Computed values

Pt<sub>3</sub>Te<sub>2</sub>Se<sub>2</sub>S<sub>2</sub> in P1
functional: DFT (PBE)
remark: doubtful: it includes the strain energy of another functional's geometry
enthalpy of mixing ΔH<sub>mix</sub> from the R3 end members Pt<sub>3</sub>Se<sub>4</sub>S<sub>2</sub> and Pt<sub>3</sub>Te<sub>4</sub>S<sub>2</sub>: 7.266 meV atom⁻¹

rock-salt LiCl, neutral H<sub>i</sub>, 32-atom cell
functional: DFT (PBEsol)
total spin moment per cell: 1 μ_B
maximum spin magnetic moment on a single atom: 0.208 μ_B

rock-salt CrTe(001) surface, 14.3 Å film
functional: DFT (PBE)
density of electronic states g(E) within roughly 0.2 eV on either side of the Fermi level: 0.521 states/eV per atom
DOS spin polarization near E<sub>F</sub>: 98.76 %
maximum spin magnetic moment on a single atom: 3.792 μ_B

cubic AlAs(110) surface, 14.1 Å film
functional: MACE-MPA-0 (machine-learned potential)
surface energy per unit area: 0.65 J/m²

MoSeTe in P6<sub>3</sub>mc, atomically thin sheet, 3 layers
functional: PBE+D3(BJ)
cleavage energy E<sub>cl</sub>: 0.68 J/m²

ordered Sc<sub>0.5</sub>Al<sub>0.5</sub>N(101) surface in I4<sub>1</sub>/amd, 7.7 Å film
functional: RPBE
conduction band minimum below the vacuum level: 1.77 eV

TaWMoP<sub>3</sub> in Amm2, neutral W<sub>Ta</sub>, 30-atom cell, from the pure elements
functional: PET-OMat-S (machine-learned potential)
formation enthalpy: 1.01 eV

CaCN2 in R-3m, (11-20) surface, 7.4 Å film
functional: HSE06@PBE
calculated minimum direct band gap: 4.257 eV

SnPtSeS<sub>3</sub>, atomically thin sheet
functional: DFT (PBE)
conduction band minimum below the vacuum level: 4.73 eV

GaSe in C2/m, sheet, 3 layers
functional: r²SCAN+D3(BJ)
directionally averaged hole effective mass (harmonic mean): 0.910 m0

SnSb<sub>2</sub>Te<sub>4</sub> in C2/m
functional: DFT (PBE)
remark: doubtful: the cells may differ in a second way, such as a distortion that only some of them made, so their differences needn't come from the stated change
volume per atom: 32.2 Å³/atom
measured: SnSb2Te4 (R-3m): volume 31.94 Å³/atom (diffraction)

ordered LiZnAs<sub>0.25</sub>P<sub>0.75</sub> in P-43m
functional: DFT (PBE)
bulk modulus: 61 GPa